[r²SCAN] tetragonal Na2ZnSiSe4 in I-42m: εs = 13.2
[r²SCAN] monoclinic GaAlS3 in Cc, uniaxial strain ∥ [001]: +1.5%, transverse dimensions constant: εs = 8.5
[r²SCAN] rhombohedral CsAgF6 in R-3m, under an applied pressure of 1.5 GPa: εs = 4.2
[GGA-PBEsol] tetragonal ordered In0.2Al0.8Sb in I-4m2 (remark: doubtful): εs = 14.3
[r²SCAN] tetragonal CsP3 in I4/mcm: εs = 6.5
[r²SCAN] tetragonal CsNa2SbS4 in I-42m: εs = 6.7
[GGA-PBEsol] monoclinic Cu2ScInW4O16 in C2 (remark: doubtful): εs = 21.3
[GGA-PBEsol] rhombohedral ordered Sc0.4Ga0.2Al0.4N in R3m, in the Sc2InAl2N5 lattice: εs = 60.3
[GGA-PBEsol] hexagonal La2O3 in P-3m1, +1.5% uniaxial strain along [11-20]: εs = 27.1; vs observed: unstrained La2O3 (P-3m1): static permittivity = 30 (approximate value)
[r2SCAN+D3(BJ)] orthorhombic ordered Al0.75In0.25P0.25As0.25Sb0.5 in Amm2 (remark: doubtful): εs = 11.8
[r²SCAN] rhombohedral AgSbF6 in R-3, under an applied pressure of 6 GPa: εs = 5.2
[r²SCAN] AgPbSeF in P4/nmm, -1.5% biaxial strain in the (001) plane: εs = 74.1
[r²SCAN] orthorhombic Zn2PN3 in Cmc21, uniaxial [100] strain of -1%: εs = 10.3
[r²SCAN] tetragonal Ga4CO4 in I-4, uniaxial strain ∥ [110]: +1.5%, transverse dimensions constant: εs = 7.8
[GGA-PBEsol] Cs2Mg2AsSb in P4mm (remark: doubtful): εs = 12.8
[r2SCAN+D3(BJ)] triclinic AsP3O4F4 in P1 (remark: doubtful: it relaxed to a cell whose proportions differ from the given one's by over 8%): εs = 4.6
[AM05] cubic BNbO4 in F-43m: εs = 5.4
[GGA-PBEsol] hexagonal FrLaO2 in P63/mmc: εs = 23.1
[GGA-PBEsol] AgAuAl2O4 in P-6m2, 1 + 1 superlattice: εs = 11.8
[GGA-PBEsol] Rb2PdH2 in I4/mmm (remark: doubtful): εs = 10.0
[r²SCAN] 10H-ZnS in P63mc, -0.8% biaxial strain in the (0001) plane: εs = 8.4; vs observed: unstrained ZnS (F-43m): static permittivity = 8.9 (300 K, oscillator fit to infrared reflectivity)
[r²SCAN] NaCaLaBr6 in P3, -2.25% biaxial strain in the (11-20) plane, other dimensions held: εs = 10.2
[GGA-PBEsol] orthorhombic BaSO4 in Cmcm: εs = 7.1; vs observed: BaSO4 (barite, Pnma): static permittivity = 7.7 (single crystal, principal axis 3)
[GGA-PBEsol] tetragonal BeZnS2 in P-4m2: εs = 8.3
[r²SCAN] MgCd3Te4 in Amm2: εs = 9.7
[r²SCAN] tetragonal SrClBr in P4/nmm: εs = 7.8
[r2SCAN+D3(BJ)-ATM] tetragonal FrGaO2 in I-42d, (001) plane strained biaxially by -1.2%: εs = 13.2
[GGA-PBEsol] orthorhombic KAuH2 in Immm (remark: doubtful): εs = 11.8
[GGA-PBEsol] M'-type LuTaO4, +2.4% (100) biaxial strain, out-of-plane dimension fixed: εs = 27.0; vs observed: unstrained LuTaO4 (M'-type fergusonite, P2/a, P2/c): static permittivity = 16.2 (ceramic, 300 K, infrared reflectivity fit)
[r²SCAN] tetragonal SrCu2O2 in I41/amd, uniaxial strain ∥ [001]: +2%, transverse dimensions constant: εs = 13.2
[GGA-PBEsol] hexagonal YAgO2 in P63/mmc: εs = 10.7
[r²SCAN] triclinic LaSeO3F in P-1, uniaxial [001] strain of -1.5%: εs = 8.7